First-principles data

r2SCAN+rVV10 run on Ga2MnS4 (P-3m1, No. 164) (remark: not the ground state) finished: cell volume per atom = 21 Å^3/atom [expt.: Ga2MnS4 (C2/c): volume = 20.77 Å³/atom (diffraction)]
DFT (PBEsol) run on HgS (R3m, No. 160) finished: cell volume per atom = 25 Å^3/atom [expt.: HgS (F-43m): volume = 25.05 Å³/atom (diffraction)]